1. ordered Mg0.5Zn0.5O (space group R-3m, No. 166), uniaxial [0001] strain of -2%: DFT-PBEsol calculated lowest direct band-gap energy E_dir 2.998 eV [observed: Mg0.5Zn0.5O (alloy, P63mc): band gap = 4.5 eV (film)]
2. HILi2O (space group Pnma, No. 62): HSE06@PBE calculated lowest direct band-gap energy E_dir 5.487 eV
3. Mn2O6W (space group Cmce, No. 64): DFT-r2SCAN largest local magnetic moment (spin contribution) 3.940 Bohr magnetons
4. KCoVO4 (space group Pnma): PBE+U largest local magnetic moment (spin contribution) 2.680 Bohr magnetons
5. MgCdZn2Si2O8 (space group C2), -1% biaxial strain in the (010) plane: WC me* 0.34 m_e
6. hcp Pd (space group P63/mmc): PW91 atomic volume 15.4 Å3/atom [observed: Pd (Fm-3m): volume = 14.75 Å³/atom (diffraction)]
7. CsCl-type AgZn, under biaxial strain of -1% in the (001) plane: PET-OMAD-S (machine-learned potential) E_strained − E_unstrained 0.188 meV per atom, avg. in-plane stress (+ = tension) -0.181 GPa
8. akimotoite (magnesium metasilicate), under biaxial strain of -1.5% in the (0001) plane: DFT-r2SCAN E_strained − E_unstrained 7.796 meV per atom, avg. in-plane stress (+ = tension) -9.232 GPa